Computed values

Formula & Space group & Case & experiment & Theory & Remark & Result \\
\hline
tetragonal lead titanate & - & - & - & HSE & - & calculated widest gap near the Fermi level 3.218 eV; calculated gap between filled and empty levels 3.218 eV \\
rock salt indium phosphide (001) & - & 8.2 Å thick film & InP (F-43m): band gap 1.3 eV (p-type) & GGA-PBEsol & - & calculated band gap 0.0 eV \\
AlGaPAs & R3m, rhombohedral & - & - & r²SCAN & - & calculated widest gap near the Fermi level 1.677 eV; calculated gap between filled and empty levels 1.677 eV \\
lithium niobate & - & (10-11)-oriented film, approx. thickness 9 Å, Se instead of the outermost O & - & r²SCAN & - & electron affinity 4.5 eV \\
BiSbN₂F₂ & C2/c, monoclinic & - & - & PET-MAD-S 1.6+D3(BJ) (machine-learned potential) & - & formation energy -0.9 eV per atom \\
Co₁₂Ir₃Pd & P-6m2, hexagonal & - & - & r²SCAN & doubtful: it includes the strain energy of another functional's geometry & formation energy 0.1 eV per atom \\
Mn3SnN & R-3m & - & Mn3SnN (T1 tetragonal (c/a > 1)): ordered moment 3.5 μB (for Mn, Mn(III) site, approximate, preliminary data, neutron diffraction) & r²SCAN & - & density of states within about 0.4 eV of the Fermi level 0.424 states/eV per atom; largest spin moment on one atom 3.166 μB \\
fcc nickel (111) & - & 6.1 Å thick film & - & LDA (VWN) & - & density of states within about 0.2 eV of the Fermi level 2.039 states/eV per atom; spin polarisation near the Fermi level -83.23 %; largest spin moment on one atom 0.712 μB \\
tantalum pentoxide & - & (010)-oriented film, approx. thickness 13 Å, Se instead of the outermost O & - & GGA-PBEsol & - & density of states within about 0.2 eV of the Fermi level 0.380 states/eV per atom \\
Mg₂SeTe & Pmn2₁, orthorhombic & V_Mg⁰ defect (next to 1 Se and 3 Te), calculated in a cell of 32 atoms & - & GGA-PBEsol & - & calculated widest gap near the Fermi level 0.749 eV; calculated gap between filled and empty levels 0.584 eV \\
ZrTi₂S₆ & P-3m1, trigonal & vanadium atom occupying a zirconium lattice site, 1 out of 4 & - & PBE+D3(BJ) & doubtful & net spin moment of the cell 0.320 μB; largest spin moment on one atom 0.475 μB \\
TiZr₂S₃Se₃ & R3, rhombohedral & 2D form, layer number N = 1 & - & LDA & doubtful & ionization energy 5.8 eV \\
Sn₂MgO₃ & P2₁/m, monoclinic & - & - & PBE0@PBE & - & calculated band gap 2.5 eV \\
cubic aluminum arsenide (110) & - & 16.1 Å thick film & bulk AlAs (F-43m): band gap 2.16 eV (298 K) & WC & - & calculated band gap 1.0 eV \\
chromium tetraboride (110) & Immm, orthorhombic & 4.9 Å thick film & - & LDA & - & density of states within about 0.2 eV of the Fermi level 0.511 states/eV per atom \\
NbTaHfC₃ & P-3m1, trigonal & Sc_Hf defect, 1 out of 6 & - & GGA-PBE & - & substitution energy 0.7 eV \\
Al2Cu & P-3m1 & Ga substituting for Al, under +2% of biaxial strain in the (0001) plane ({111} on the underlying cubic axes), 1 in 18 & - & PET-OMAD-S (machine-learned potential) & - & substitution energy 0.1 eV \\
zinc-blende GaP & F-43m & (110) surface, 5.8 Å film & surface energy 1.9 J/m² (zinc-blende, (110) face) & GGA-PBEsol & - & surface energy 0.9 J/m² \\
rock-salt ScSe & Fm-3m & (001) surface, 13.5 Å film & - & GGA-PBE & - & calculated band gap 0.0 eV \\
HfSSe & Pm & - & - & PBE+D3(BJ) & - & lattice constant a 6.325 Å; lattice constant b 3.659 Å; lattice constant c 11.88 Å \\
orthorhombic platinum silicide & - & - & formation enthalpy -120 kJ/mol (298.15 K) & GGA-PBEsol & - & formation energy -0.7 eV per atom \\
HgPb₃SeTe₃ & Amm2, orthorhombic & - & - & GGA-PBE & - & electron effective mass 0.21 electron masses \\
GeSiO₄ (010) & Cmmm, orthorhombic & 9.2 Å thick film & - & r2SCAN+D3(BJ) & - & electron affinity 5.0 eV \\
PbTaS₂ & P6₃/mmc, hexagonal & Pb_S⁰ defect, calculated in a cell of 32 atoms & - & GGA-PBEsol & - & density of states within about 0.4 eV of the Fermi level 0.382 states/eV per atom \\
In₂SbAs & P-4m2, tetragonal & Cuᵢ⁰ defect, relative to the pure elements, supercell of 32 atoms & - & r2SCAN+D3(BJ) & doubtful: it includes the strain energy of another functional's geometry & formation energy 1.4 eV \\
α-cristobalite silica (001) & P4₁2₁2, tetragonal & 7.0 Å thick film & SiO2 (amorphous): ionisation energy 9.4 eV & LDA & - & ionization energy 8.4 eV \\
FeAgRb₄F₈ & C2/m, monoclinic & Ag_Rb⁰ defect (site 2 of 2), calculated in a cell of 28 atoms & - & GGA-PBEsol & not the ground state; doubtful: the moment doesn't fit the electron count, so bands are partly filled on this k-mesh & net spin moment of the cell 9.617 μB; largest spin moment on one atom 3.767 μB \\
MgCdZn6O8 & Cm & - & - & SevenNet-l3i5 (machine-learned potential) & - & bulk modulus 121 GPa \\
MoWS₄ & - & In_Mo defect in a sheet, in-plane strain εxx = εyy = +1%, 25% In & - & GGA-PBE & - & largest spin moment on one atom 0.195 μB \\
Al₂RhRu (110) & P4/mmm, tetragonal & 4.2 Å thick film & - & GGA-PBEsol & - & work function 4.8 eV \\
phase III potassium nitrate (11-20) & - & 5.5 Å thick film & - & GGA-PBE & - & ionization energy 6.0 eV \\
pyrite-type palladium diselenide & - & Sb_Se defect, 1 out of 16 & - & r²SCAN & - & lattice constant a 6.258 Å; mean distance from the doped site to its 4 nearest neighbours 2.632 Å; change in volume per atom 1.002 % \\